First-principles data

r²SCAN run on Si6CSn4Ge [P1] finished: a-axis lattice constant = 5.633 Å, unit cell dimension b = 6.892 Å, unit-cell edge length c = 8.019 Å, calculated density = 4.481 g cm⁻³, ⟨dNN⟩ = 2.280 Å, shortest center-to-vertex distance in the Si coordination polyhedron = 1.968 Å
r²SCAN+rVV10 run on orthorhombic B3InN2P2 [Pmm2] finished: a-axis lattice constant = 3.064 Å, unit cell dimension b = 6.691 Å, unit-cell edge length c = 5.509 Å, calculated density = 3.488 g cm⁻³, ⟨dNN⟩ = 1.713 Å, shortest center-to-vertex distance in the N coordination polyhedron = 1.399 Å
r²SCAN run on monoclinic Cu2Se3Si [Cc] finished: a-axis lattice constant = 6.678 Å, unit cell dimension b = 11.73 Å, unit-cell edge length c = 6.680 Å, calculated density = 5.246 g cm⁻³, ⟨dNN⟩ = 2.322 Å, conventional-cell β = 108.5 deg; vs expt.: a = 6.669, b = 11.797, c = 6.633 Å (single crystal, single-crystal X-ray diffraction, on the paper's own axes), density = 5.15 g/cm³ (β, monoclinic)
r²SCAN run on monoclinic HfNi3PdSb4Zr2 [Pm] finished: a-axis lattice constant = 6.798 Å, unit cell dimension b = 4.195 Å, unit-cell edge length c = 7.468 Å, calculated density = 8.824 g cm⁻³, ⟨dNN⟩ = 2.593 Å, conventional-cell β = 92.61 deg
r²SCAN run on HfTaO4 [P4/nmm] finished: a-axis lattice constant = 3.552 Å, unit-cell edge length c = 9.942 Å, calculated density = 11.21 g cm⁻³, ⟨dNN⟩ = 2.163 Å, shortest center-to-vertex distance in the O coordination polyhedron = 2.158 Å, maximum first-shell bond length around oxygen = 2.520 Å
PBEsol run on hexagonal Co-In compound CoIn8 [P-62m] finished: a-axis lattice constant = 7.797 Å, unit-cell edge length c = 3.898 Å, calculated density = 7.909 g cm⁻³, ⟨dNN⟩ = 2.801 Å
PBEsol run on tetragonal ruthenium iron zinc carbide (RuFe2ZnC) [P4/mmm], +2.4% uniaxial strain along [001] finished: a-axis lattice constant = 3.747 Å, unit-cell edge length c = 4.062 Å, calculated density = 8.448 g cm⁻³, ⟨dNN⟩ = 2.060 Å, shortest center-to-vertex distance in the C coordination polyhedron = 1.874 Å, maximum first-shell bond length around carbon = 2.031 Å
r²SCAN run on monoclinic strontium lead copper oxide (SrPbCu4O6) [C2/m], -3% uniaxial strain along [100] finished: a-axis lattice constant = 7.606 Å, unit cell dimension b = 7.175 Å, unit-cell edge length c = 6.174 Å, calculated density = 6.685 g cm⁻³, ⟨dNN⟩ = 2.026 Å, shortest center-to-vertex distance in the Sr coordination polyhedron = 2.614 Å
r²SCAN run on tetragonal P4SSc5 [I4/mmm], at 6 GPa finished: a-axis lattice constant = 3.681 Å, unit-cell edge length c = 26.02 Å, calculated density = 3.587 g cm⁻³, ⟨dNN⟩ = 2.578 Å, shortest center-to-vertex distance in the Sc coordination polyhedron = 2.567 Å, maximum first-shell bond length around scandium = 2.640 Å
HSE06+D3 run on SnS2 [P21/c], -2% biaxial strain in the (100) plane finished: a-axis lattice constant = 6.405 Å, unit cell dimension b = 8.653 Å, unit-cell edge length c = 6.266 Å, calculated density = 3.555 g cm⁻³, ⟨dNN⟩ = 2.392 Å, shortest center-to-vertex distance in the Sn coordination polyhedron = 2.385 Å; vs expt.: unstrained SnS2 (P-3m1): density = 4.5 g/cm³ (288 to 298 K)
r²SCAN run on Ca2RhZnO6 [C2/m], at 2.5 GPa finished: a-axis lattice constant = 9.360 Å, unit cell dimension b = 5.410 Å, unit-cell edge length c = 5.500 Å, calculated density = 5.023 g cm⁻³, ⟨dNN⟩ = 2.006 Å, shortest center-to-vertex distance in the Rh coordination polyhedron = 1.920 Å
r²SCAN run on orthorhombic Nb-W-Cu-Rh compound NbWCu2Rh2 [Imm2] finished: a-axis lattice constant = 4.715 Å, unit cell dimension b = 5.163 Å, unit-cell edge length c = 6.931 Å, calculated density = 12.00 g cm⁻³, ⟨dNN⟩ = 2.545 Å
PBEsol run on monoclinic indium bismuth sulfide (InBiS2) [P2/c] finished: a-axis lattice constant = 8.264 Å, unit cell dimension b = 3.616 Å, unit-cell edge length c = 6.644 Å, calculated density = 6.544 g cm⁻³, ⟨dNN⟩ = 2.618 Å, conventional-cell β = 97.44 deg
HSE06+D3 run on fcc Ar [Fm-3m] finished: a-axis lattice constant = 5.546 Å, calculated density = 1.555 g cm⁻³, ⟨dNN⟩ = 3.922 Å, shortest center-to-vertex distance in the Ar coordination polyhedron = 3.922 Å, maximum first-shell bond length around argon = 3.922 Å; vs expt.: a = 5.311 Å (fcc, solid argon), density = 1.771 g/cm³ (fcc, 0 K)
PBEsol run on monoclinic barium yttrium carbide (Ba5YC6) [C2/m], -0.75% uniaxial strain along [010] finished: a-axis lattice constant = 6.829 Å, unit cell dimension b = 11.99 Å, unit-cell edge length c = 6.992 Å, calculated density = 5.249 g cm⁻³, ⟨dNN⟩ = 2.581 Å, shortest center-to-vertex distance in the C coordination polyhedron = 2.366 Å
r²SCAN run on monoclinic Ag-Cu compound Ag5Cu3 [P2/m] finished: a-axis lattice constant = 6.936 Å, unit cell dimension b = 2.825 Å, unit-cell edge length c = 6.981 Å, calculated density = 10.01 g cm⁻³, ⟨dNN⟩ = 2.608 Å, conventional-cell β = 117.7 deg
r²SCAN run on NbMoW2Ru4Co8 [I4mm], at 2.5 GPa finished: a-axis lattice constant = 5.198 Å, unit-cell edge length c = 14.54 Å, calculated density = 12.11 g cm⁻³, ⟨dNN⟩ = 2.531 Å, shortest center-to-vertex distance in the Nb coordination polyhedron = 2.545 Å, maximum first-shell bond length around niobium = 2.681 Å
r²SCAN+rVV10 run on monoclinic Br5IMg2Mn [Cm], spins ferromagnetic finished: a-axis lattice constant = 6.718 Å, unit cell dimension b = 11.67 Å, unit-cell edge length c = 6.436 Å, calculated density = 4.147 g cm⁻³, ⟨dNN⟩ = 2.684 Å, conventional-cell β = 90.11 deg
HSE06+D3 run on triclinic C14H14N4O6 [P-1], at 1 GPa finished: a-axis lattice constant = 3.612 Å, unit cell dimension b = 7.376 Å, unit-cell edge length c = 12.26 Å, calculated density = 1.718 g cm⁻³, ⟨dNN⟩ = 1.133 Å, shortest center-to-vertex distance in the N coordination polyhedron = 1.017 Å; vs expt.: C14H14N4O6 (P-1): a = 3.671, b = 7.603, c = 12.478 Å (single crystal, 100 K, single-crystal X-ray diffraction, on the paper's own axes)
r²SCAN run on hexagonal Mn3Ge [P63/mmc], -0.75% uniaxial strain along [0001] finished: a-axis lattice constant = 5.471 Å, unit-cell edge length c = 4.350 Å, calculated density = 6.994 g cm⁻³, ⟨dNN⟩ = 2.676 Å, shortest center-to-vertex distance in the Mn coordination polyhedron = 2.676 Å, maximum first-shell bond length around manganese = 2.770 Å; vs expt.: unstrained Mn3Ge (D0_19, P63/mmc): a = 5.347 Å (composition Mn3.4Ge)
r²SCAN+D3(BJ) run on monoclinic C4H5N2O3P [P21/c] finished: a-axis lattice constant = 7.675 Å, unit cell dimension b = 11.26 Å, unit-cell edge length c = 7.185 Å, calculated density = 1.713 g cm⁻³, ⟨dNN⟩ = 1.176 Å, conventional-cell β = 90.44 deg
r²SCAN run on rhombohedral MgSe2Te3Zn4 [R3m], -1% uniaxial strain along [11-20] finished: a-axis lattice constant = 4.237 Å, unit-cell edge length c = 52.39 Å, calculated density = 5.091 g cm⁻³, ⟨dNN⟩ = 2.554 Å, shortest center-to-vertex distance in the Se coordination polyhedron = 2.452 Å, maximum first-shell bond length around selenium = 2.552 Å
HSE06 run on tetragonal Ga4SeSi2Te [I-4] finished: a-axis lattice constant = 5.805 Å, unit-cell edge length c = 11.67 Å, calculated density = 4.574 g cm⁻³, ⟨dNN⟩ = 2.458 Å, shortest center-to-vertex distance in the Si coordination polyhedron = 2.390 Å, maximum first-shell bond length around silicon = 2.410 Å
r²SCAN run on monoclinic barium bismuth niobium oxide (Ba2BiNbO6) [C2/m] finished: a-axis lattice constant = 10.46 Å, unit cell dimension b = 6.045 Å, unit-cell edge length c = 6.113 Å, calculated density = 7.078 g cm⁻³, ⟨dNN⟩ = 2.172 Å, conventional-cell β = 125.3 deg
r²SCAN run on monoclinic Ge3Mo4SiZr4 [Pm] finished: a-axis lattice constant = 7.025 Å, unit cell dimension b = 3.557 Å, unit-cell edge length c = 8.313 Å, calculated density = 7.952 g cm⁻³, ⟨dNN⟩ = 2.631 Å, conventional-cell β = 90.26 deg
PBEsol run on tetragonal manganese silver indium telluride (MnAgIn2Te4) [I-42m], +1.5% biaxial strain in the (001) plane finished: a-axis lattice constant = 6.583 Å, unit-cell edge length c = 12.24 Å, calculated density = 5.654 g cm⁻³, ⟨dNN⟩ = 2.714 Å, shortest center-to-vertex distance in the In coordination polyhedron = 2.877 Å, maximum first-shell bond length around indium = 2.877 Å
HSE06+D3 run on triclinic C4H20Cl6Ir2O6 [P-1] finished: a-axis lattice constant = 7.132 Å, unit cell dimension b = 7.414 Å, unit-cell edge length c = 8.595 Å, calculated density = 3.001 g cm⁻³, ⟨dNN⟩ = 1.286 Å, shortest center-to-vertex distance in the C coordination polyhedron = 1.080 Å; vs expt.: a = 7.144, b = 7.488, c = 8.636 Å (single crystal, 100 K, single-crystal X-ray diffraction, on the paper's own axes)
r²SCAN run on rhombohedral chromium molybdenum silicide (Cr3Mo3Si2) [R-3] finished: a-axis lattice constant = 6.660 Å, unit-cell edge length c = 16.24 Å, calculated density = 7.987 g cm⁻³, ⟨dNN⟩ = 2.364 Å, shortest center-to-vertex distance in the Cr coordination polyhedron = 2.222 Å, maximum first-shell bond length around chromium = 2.371 Å
HSE06+D3 run on C24H18N6 [P-1], at 0.5 GPa finished: a-axis lattice constant = 6.750 Å, unit cell dimension b = 8.369 Å, unit-cell edge length c = 9.455 Å, calculated density = 1.419 g cm⁻³, ⟨dNN⟩ = 1.153 Å, shortest center-to-vertex distance in the H coordination polyhedron = 1.019 Å; vs expt.: C24H18N6 (P-1): a = 6.899, b = 8.655, c = 9.67 Å (single crystal, 298 K, single-crystal X-ray diffraction, on the paper's own axes)
r²SCAN run on tetragonal InSbSe2 [P4/mmm] finished: a-axis lattice constant = 4.202 Å, unit-cell edge length c = 5.884 Å, calculated density = 6.306 g cm⁻³, ⟨dNN⟩ = 2.942 Å
r²SCAN run on orthorhombic Ba-Cu-Zn compound BaCuZn2 [Cmcm], +2% biaxial strain in the (100) plane finished: a-axis lattice constant = 4.064 Å, unit cell dimension b = 11.99 Å, unit-cell edge length c = 7.656 Å, calculated density = 5.904 g cm⁻³, ⟨dNN⟩ = 2.697 Å, shortest center-to-vertex distance in the Ba coordination polyhedron = 3.232 Å
r²SCAN run on rhombohedral Rh-Pd compound Rh2Pd3 [R-3m], -0.8% uniaxial strain along [1-100] finished: a-axis lattice constant = 2.726 Å, unit-cell edge length c = 33.48 Å, calculated density = 12.07 g cm⁻³, ⟨dNN⟩ = 2.686 Å, shortest center-to-vertex distance in the Pd coordination polyhedron = 2.726 Å, maximum first-shell bond length around palladium = 2.789 Å